First-principles data

Si$_3$CGe$_2$ in I-4m2, (100) face, 3.6 Å film by PBE -> VBM depth below vacuum 4.45 eV
In$_2$SSe$_2$, 2D form by vdW-DF-cx (remark: doubtful) -> VBM depth below vacuum 6.35 eV
ordered Sn$_{0.5}$Ge$_{0.5}$Se, 2D form by r2SCAN+rVV10 (remark: doubtful) -> VBM depth below vacuum 5.05 eV
BiSbSe3 in Pnma, (100) surface, 11.6 Å film by HSE06@PBE -> VBM depth below vacuum 5.66 eV
GaAlN2 in Pmn21, (100) surface, 6.3 Å film by LDA -> VBM depth below vacuum 6.15 eV
CuScSe$_2$ in I-42d, (110) face, 6.0 Å film by rev-vdW-DF2 -> VBM depth below vacuum 5.50 eV
MoS2, P substituting for S in a sheet, 4.17% P by PBE (remark: doubtful) -> VBM depth below vacuum 5.87 eV
alpha-CuInSe$_2$, (110) face, 4.1 Å film by r2SCAN -> VBM depth below vacuum 5.41 eV [observed: CuInSe2 (I-42d): ionisation energy = 5.65 eV (single crystal, (011) face, photoelectron spectroscopy)]
YAlN2 in R-3m, (11-20) surface, 6.4 Å film by LDA -> VBM depth below vacuum 3.56 eV
Li$_4$AlTaO$_6$ in Amm2, (010) face, 15.5 Å film by LDA -> VBM depth below vacuum 5.42 eV
zabuyelite (Li2CO3) in C2/c, (001) surface, 11.2 Å film by PBE -> VBM depth below vacuum 6.07 eV
ordered W$_{0.5}$Mo$_{0.5}$Se$_2$ in Pm, 2D form, 1 layer by r2SCAN+rVV10 -> VBM depth below vacuum 5.42 eV